{"formula": "Cu2Sb", "sg": "P4/nmm", "xc": "r2SCAN", "volume [Å³ per atom]": 16.1, "measured": "volume 16.28 Å³/atom (diffraction)"}
{"formula": "NdMo2Si2C", "sg": "P4/mmm, no. 123", "case": "spin-paired calculation", "xc": "PBE", "volume [Å³ per atom]": 16.1}
{"formula": "CaGdCu2Ge2", "sg": "P-3m1", "xc": "r2SCAN", "largest atomic moment [μB]": 7.06, "magnetisation [T]": 0.68, "size of the spin polarisation at Fermi level [%]": 2, "lead of parallel spins over the best other order [meV per magnetic atom]": -7.8}
{"formula": "murdochite-type Ni6MnO8", "xc": "PBEsol+DMFT at 600 K, paramagnetic", "largest instantaneous local moment along one axis by DMFT [μB]": 3.12, "paramagnet's largest lasting local moment along one axis by DMFT [μB]": 3.0, "gap of the paramagnet by DMFT [eV]": 3.1}
{"formula": "CuCrF6", "sg": "R-3, no. 148", "case": "transition: Curie", "xc": "LDA linear response, mean field", "mean-field Curie temperature by linear response [K]": 569}
{"formula": "CsRe(PO4)2", "sg": "P-3, no. 147", "xc": "r2SCAN", "calculated band gap [eV]": 0.44}
{"formula": "PdPtSi", "sg": "I-4m2, no. 119", "xc": "r2SCAN", "net moment [μB per atom]": 0.00}
{"formula": "zircon-type LaVO4", "xc": "a learned potential, quasi-harmonic to first order, on a structure that the potential relaxed and DFT didn't", "thermal expansion along c at 300 K by a learned potential [10⁻⁶/K]": 6.3, "measured": "LaVO4 (P21/c): linear thermal expansion coefficient 9.74 10⁻⁶/K (303 to 1173 K, high-temperature powder XRD)"}
{"formula": "Ca4FeO5", "sg": "R-3m, no. 166", "xc": "r²SCAN+U+rVV10", "energy of formation [eV per atom]": -2.92}
{"formula": "CsFeSe2", "sg": "C2/c, no. 15", "xc": "r²SCAN+rVV10", "density [g/cm³]": 4.67, "cohesive energy [eV/atom]": 3.61}
{"formula": "RbNaV2O6", "sg": "P-1", "xc": "r2SCAN", "volume [Å³ per atom]": 16.2}
{"formula": "ordered K1.5Na0.5RuO4", "sg": "P-3m1, no. 164", "xc": "r2SCAN", "density [g/cm³]": 3.38, "cohesive energy [eV/atom]": 4.24}
{"formula": "MgIn2TiO6", "sg": "Pmmn, no. 59", "xc": "r²SCAN+U", "net moment [μB per atom]": 0.00}
{"formula": "NaCoFeO3", "sg": "Cc, no. 9", "xc": "r²SCAN+U", "volume [Å³ per atom]": 13.0}
{"formula": "PbF4", "sg": "C2/c, no. 15", "xc": "PBE", "volume [Å³ per atom]": 24.9, "measured": "PbF4 (I4/mmm): volume 14.48 Å³/atom (diffraction)"}
{"formula": "YZrRh2", "sg": "Fm-3m, no. 225", "xc": "r2SCAN", "net moment [μB per atom]": 0.00}